Calculated properties

1. In2GaAlSe6 (C2/c), (010) surface, 8.2 Å film: HSEsol theoretical smallest direct gap 1.291 eV
2. indium gallium arsenide (In<sub>4</sub>GaAs<sub>5</sub>) (#82), (1 0 0) surface, 9.5 Å thick layer: HISS theoretical smallest direct gap 1.502 eV [observed: In0.8Ga0.2As (alloy, zinc blende, F-43m): band gap = 0.52 eV (film, 300 K, photoluminescence)]
3. In<sub>4</sub>AlAsSb<sub>4</sub> (#44): r2SCAN+D3(BJ)-ATM+SOC (remark: doubtful: the gap is so narrow that the bands may be crossed or inverted) theoretical smallest direct gap 0.089 eV
4. NaZr2AsTe2 (R-3m), (11-20) surface, 4.0 Å film: r2SCAN (remark: doubtful: the gap is so narrow that the bands may be crossed or inverted) theoretical smallest direct gap 0.077 eV
5. tantalum vanadium oxide (TaVO<sub>5</sub>) (#85): HSE06 theoretical smallest direct gap 3.274 eV
6. Ag<sub>2</sub>InGaSe<sub>2</sub>Te<sub>2</sub> (#5): HSEsol theoretical smallest direct gap 1.022 eV
7. (1 0 0) MgHg<sub>4</sub>SeTe<sub>4</sub> surface (#44), 9.1 Å thick layer: LDA theoretical smallest direct gap 0.702 eV
8. SrScAgSSe2 (Cmcm), (110) surface, 11.5 Å film: r2SCAN theoretical smallest direct gap 1.745 eV
9. scandium niobium nitride (ScNbN<sub>2</sub>) (#194), (11-20) surface, 7.6 Å thick layer: HISS (remark: doubtful: the k-points may have missed a band edge, or a crossing of bands) theoretical smallest direct gap 0.246 eV
10. NbPo<sub>2</sub>H (#160): rVV10 theoretical smallest direct gap 1.029 eV
11. In<sub>4</sub>GaP<sub>4</sub>Sb (#44): HSE06 theoretical smallest direct gap 0.836 eV
12. thallium tantalum fluoride (TlTaF<sub>6</sub>) (#225): HISS theoretical smallest direct gap 7.106 eV